Calculated properties

compound & space group & case & observed & method & remark & K$_{0}$ [GPa] \\
\hline
AuCu3-type ScPd$_{3}$ & - & - & - & DFT-LDA & - & 187 \\
MgZnSe2 & P3m1 & - & - & revPBE & - & 45 \\
fcc copper & - & - & bulk modulus = 140 GPa (cold-drawn) & SevenNet-l3i5 (machine-learned potential) & - & 155 \\
AuAg$_{2}$Sn & No. 156 & - & - & SevenNet-0 (machine-learned potential) & - & 68 \\
AgCuAl & No. 156 & - & - & PET-OMat-S (machine-learned potential) & - & 107 \\
Ti$_{4}$Fe$_{3}$Re & No. 229 & - & - & GGA-PBEsol & - & 216 \\
ThCr2Si2-type LaCo$_{2}$Si$_{2}$ & - & - & - & GGA-PBEsol & - & 132 \\
molybdenum & No. 229 & - & bulk modulus = 263 GPa (bcc, polycrystal) & GGA-PBEsol & - & 281 \\
GaAl$_{2}$BN$_{4}$ & No. 121 & - & - & PET-OMat-S (machine-learned potential) & - & 215 \\
In$_{2}$AlP$_{3}$ & No. 164 & - & - & GGA-PBEsol & - & 91 \\
In$_{2}$ScN$_{3}$ & No. 164 & - & - & GGA-PBEsol & - & 190 \\
brucite (MgH$_{2}$O$_{2}$) & - & - & bulk modulus = 41.5 GPa (brucite, 298 K) & PBE+D3(BJ) & - & 56 \\
Al$_{2}$Pt & No. 139 & - & - & GGA-PBEsol & - & 158 \\
fluorite-type SrCl2 & Fm-3m & at 1 GPa & SrCl2 (Fm-3m) at ambient pressure: bulk modulus = 34.3 GPa & PET-OMAD-S (machine-learned potential) & - & 42 \\
tetragonal lanthanum dicarbide & - & - & bulk modulus = 76.3 GPa (tetragonal CaC2-type, 300 K, synchrotron powder XRD in diamond anvil cell) & GGA-PBEsol & - & 102 \\
Li$_{2}$PtIn & No. 216 & - & - & GGA-PBEsol & - & 82 \\
NiRhAl$_{2}$ & No. 123 & - & - & DFT-LDA & - & 209 \\
zinc-blende gallium(III) arsenide & - & - & bulk modulus = 75.5 GPa (zincblende, 300 K) & PET-OMAD-S (machine-learned potential) & - & 64 \\
potassium metal & No. 229 & - & bulk modulus = 3.2 GPa (bcc, 298 K) & GGA-PBEsol & - & 4 \\
1T-tin(IV) sulfide & - & (0001)-plane biaxial strain: -1.5% & SnS2 (berndtite, P-3m1): bulk modulus = 29 GPa (single crystal, isothermal, linear P-V fit to 5 GPa, static compression) & PBE+D3(BJ) & - & 39 \\
SrSn2Si2 & P-3m1 & - & - & PET-OMAD-S (machine-learned potential) & - & 45 \\
HfVNbN3 & I4mm & - & - & MACE-MPA-0 (machine-learned potential) & not the ground state & 290 \\
RuIr & No. 123 & - & - & PET-OMAD-S (machine-learned potential) & - & 345 \\
ZrNbC$_{2}$ & No. 123 & - & - & GGA-PBEsol & - & 277 \\
tetragonal As$_{2}$CuSc & P4/nmm, no. 129 & - & - & GGA-PBEsol & - & 106 \\
TaVMoP$_{3}$ & No. 174 & - & - & PET-OMAD-S (machine-learned potential) & - & 197 \\
Sc4Cu3Au & Im-3m & - & - & GGA-PBEsol & - & 105 \\
ordered Sn$_{0.375}$Si$_{0.625}$ & No. 215 & - & - & GGA-PBEsol & - & 68 \\
ordered Ga$_{0.5}$Al$_{0.5}$N & No. 156 & (11$\bar{2}$0)-plane biaxial strain: +2% & - & GGA-PBEsol & - & 173 \\
VZn$_{3}$ & No. 221 & at p = 2 GPa & - & GGA-PBEsol & - & 144 \\
HfZr$_{2}$CN$_{2}$ & No. 107 & - & - & MACE-MPA-0 (machine-learned potential) & - & 261 \\
Hf & Fm-3m & - & Hf (P63/mmc): bulk modulus = 109 GPa & optB88-vdW & - & 107 \\